Calculations on wurtzite InSb with DFT (PBEsol) yield an atomic volume of 34 Å3/atom. Measurements on InSb (F-43m) find a volume of 33.98 Å³/atom (diffraction).
Calculations on ordered Sn0.5Ge0.5O (space group Cmc2_1, No. 36) with MS2 yield an electron band mass of 0.43 m₀.
With DFT (PBEsol), we obtain for ScAg2Mg (space group Fm-3m) (-3.6% biaxial strain in the (110) plane, other dimensions held) an electronic density of states near the Fermi level (within about 0.2 eV) of 0.615 states/eV per atom, an average Fermi velocity of 5.367 10⁵ m/s, a total energy per atom referenced to zero strain of 33.76 meV atom⁻¹ and an average in-plane normal stress (+ tensile, − compressive) of -8.866 GPa.
Calculations on the tantalum nitride TaN (space group P6_3mc, No. 186) with DFT (r2SCAN) yield an atomic volume of 13 Å3/atom. Experimentally, TaN (P6/mmm) has a volume of 11.28 Å³/atom (diffraction).